| formula | symmetry | system | functional | remark | result | measured |
|---|---|---|---|---|---|---|
| CuBrCl | - | nanosheet | DFT-PBEsol | - | maximum spin magnetic moment on a single atom 0.373 Bohr magnetons | - |
| In2Ga3N2As3 | Imm2 | +1% strain along the [100] axis, no transverse cell relaxation | PET-MAD-S 1.6 (machine-learned potential) | - | elastic strain energy 0.935 meV per atom; σ_uniaxial (tensile > 0) 1.525 GPa | - |
| LaFeLu2O6 | Amm2 | - | DFT-PBE | - | heat of formation -2.86 eV/atom | - |
| TaVO5 | P2/m | - | PET-MAD-S 1.6 (machine-learned potential) | doubtful: it relaxed to a cell whose proportions differ from the given one's by over 8% | average volume per atom 15.6 Å³ per atom | TaVO5 (Pnma): volume 16.19 Å³/atom (diffraction) |